Computed values

* SnHfS₄ in Pc, no. 7: MACE-MPA-0 (machine-learned potential) volume per atom 20.8 Å³ per atom
* Sr2PtO2S2 in Imm2, -1% uniaxial strain along [001]: MACE-MPA-0 (machine-learned potential) volume per atom 19.7 Å³ per atom
* Ni₃Co₃RuFe in P4̄m2, no. 115, +1% uniaxial strain parallel to [100]: MACE-MPA-0 (machine-learned potential) volume per atom 11.5 Å³ per atom
* SnTiS₄ in P3̄m1, no. 164, 3 GPa: PET-MAD-S 1.6+D3(BJ) (machine-learned potential) volume per atom 19.7 Å³ per atom
* Sn₂NiCu₂Ag₃ in Pm, no. 6, (001) biaxial strain, ε = -1.5%: PBE volume per atom 16.6 Å³ per atom
* TlLa₃ in Pm3̄m, no. 221, (001) biaxial strain, ε = -1.2%: r²SCAN volume per atom 32.2 Å³ per atom; vs measured: unstrained TlLa3 (Pm-3m): volume = 32.39 Å³/atom (diffraction)
* MnCo in Pm-3m, -3% biaxial strain in the (111) plane: PET-OMat-S (machine-learned potential) volume per atom 11.1 Å³ per atom
* Cs in Im-3m: PBEsol volume per atom 108.6 Å³ per atom; vs measured: volume = 110.45 Å³/atom (5 K, diffraction)
* Zn₃MgS₂Se₂ in P3m1, no. 156: PBE+D3(BJ) volume per atom 21.8 Å³ per atom
* bronze-phase TiO₂: PBE volume per atom 12.2 Å³ per atom; vs measured: TiO2 (P42/mnm): volume = 10.41 Å³/atom (diffraction)
* TiHf₃O₈ in P4̄3m, no. 215: PBEsol volume per atom 10.5 Å³ per atom
* CdPb₅Te₆ in C2/m, no. 12, +2% uniaxial strain parallel to [100]: PET-MAD-S 1.6 (machine-learned potential) volume per atom 34.1 Å³ per atom
* fcc Ru: r2SCAN+rVV10 volume per atom 13.5 Å³ per atom; vs measured: Ru (P63/mmc): volume = 13.57 Å³/atom (diffraction)
* Bi₃Pd₄Sb in P6̄m2, no. 187: PBE volume per atom 23.1 Å³ per atom
* Sr₂NF in R3̄m, no. 166: optB88-vdW volume per atom 18.9 Å³ per atom
* GaInAs₂ in Pmc2₁, no. 26: PBE volume per atom 26.6 Å³ per atom
* PtMoS₄ in P2/m, no. 10: rev-vdW-DF2 volume per atom 18.6 Å³ per atom
* MoWSSe₃ in P3m1, no. 156: PBE+D3(BJ) volume per atom 19.1 Å³ per atom
* La₂O₂Te in I4/mmm, no. 139: MACE-MPA-0 (machine-learned potential) volume per atom 22.2 Å³ per atom; vs measured: volume = 22.13 Å³/atom (diffraction)
* K2NiF4-type SnBa₂O₄, (001) biaxial strain, ε = -2.4%: CHGNet 0.3.0+D3(BJ) (machine-learned potential) volume per atom 16.2 Å³ per atom; vs measured: unstrained SnBa2O4 (I4/mmm): volume = 16.17 Å³/atom (diffraction)
* As in Pm-3m: PBE volume per atom 20.5 Å³ per atom; vs measured: As (R-3m): volume = 21.53 Å³/atom (diffraction)
* MAX-phase AlTi₂N, (101̄0) biaxial strain, ε = -1%: SevenNet-0 (machine-learned potential) volume per atom 13.2 Å³ per atom
* WMoN2 in Pmc21, -2.4% biaxial strain in the (010) plane: rSCAN volume per atom 9.8 Å³ per atom
* Sn in Pm-3m, at 4 GPa: SCAN volume per atom 26.7 Å³ per atom; vs measured: Sn (I41/amd) at ambient pressure: volume = 27.06 Å³/atom (298 K, diffraction)